Mo2FeB2 (P4/mbm): calculated and measured properties

Lattice constant c
- calculated, DFT (r2SCAN): 3.14 Å
- calculated, DFT (PBEsol): 3.137 Å
- expt.: 3.142 Å (powder)
- expt.: 3.148 Å (powder)
- expt.: 3.146 Å (powder XRD)

Volume
- calculated, DFT (PBEsol): 10.22 Å³/atom
- calculated, DFT (r2SCAN): 10.52 Å³/atom
- calculated, SevenNet-l3i5 (machine-learned potential): 10.53 Å³/atom
- calculated, DFT (LDA): 9.99 Å³/atom
- calculated, SevenNet-0 (machine-learned potential): 10.54 Å³/atom
- calculated, r2SCAN+rVV10: 10.42 Å³/atom
- calculated, DFT (PBE): 10.51 Å³/atom
- expt.: 10.60 Å³/atom (diffraction)

Lattice constant a
- calculated, DFT (PBEsol): 5.705 Å
- calculated, DFT (r2SCAN): 5.768 Å
- expt.: 5.79 Å (powder XRD)

Density
- calculated, DFT (PBE): 8.51 g/cm³
- calculated, DFT (r2SCAN): 8.5 g/cm³
- calculated, DFT (LDA): 8.95 g/cm³
- calculated, DFT (PBEsol): 8.756 g/cm³
- expt.: 8.441 g/cm³